Simulation summary

Calculations on the (110) face of tetragonal Ti₅Pd₃ [P4/mmm] (6.1 Å film) with r²SCAN yield a theoretical VBM–CBM gap of 0.00 eV.
Calculations on the (112̄0) face of trigonal Ag₄CuIn [P3m1] (8.8 Å film) with HSE (remark: doubtful: it includes the strain energy of another functional's geometry) yield a surface formation energy of 0.71 J m-2.
With MVS, we obtain for a Ga-for-Si substitution (site 1 of 2) in keatite (silicon(IV) oxide) (1 in 12) a total spin moment per cell of 1.006 μ_B and a largest atomic spin magnetic moment of 0.144 μ_B.
With PET-OMat-S+D3(BJ) (machine-learned potential), we obtain for monoclinic K₅AuCl₄ [C2/m] a Voigt–Reuss–Hill shear modulus of 8.71 GPa, a Young's modulus (Voigt–Reuss–Hill average) of 22.31 GPa, a Poisson's ratio from the Hill-averaged bulk and shear moduli of 0.281, a speed of sound (longitudinal, polycrystalline) of 3.203 km/s, a vt (polycrystal) of 1.768 km/s and a θD from the mean sound velocity of 185.1 K.
With HSE, we obtain for the (11-20) surface of InAl3PAs3 [R3m] (4.1 Å film) an ionisation energy of 6.09 eV.
Calculations on a sheet of CdMn2Br6 with GGA-PBEsol yield an ionisation energy of 5.95 eV.
When RuSe2 (Pa-3) is measured, the formation enthalpy is -160 kJ/mol, or -0.56 eV per atom (at 298 K, from decomposition pressures). With SevenNet-0 (machine-learned potential), we obtain for monoclinic RuSe₂ (ruthenium diselenide) [C2/m] (remark: doubtful: it includes the strain energy of another functional's geometry) a formation enthalpy of -0.33 eV per atom.
With rMS-RPBEl, we obtain for a neutral vacancy on the B sublattice (3-fold site) in monoclinic VB₃ [C2/m] (24-atom cell, V-rich) (remark: doubtful: it includes the strain energy of another functional's geometry) an E_form of 1.77 eV.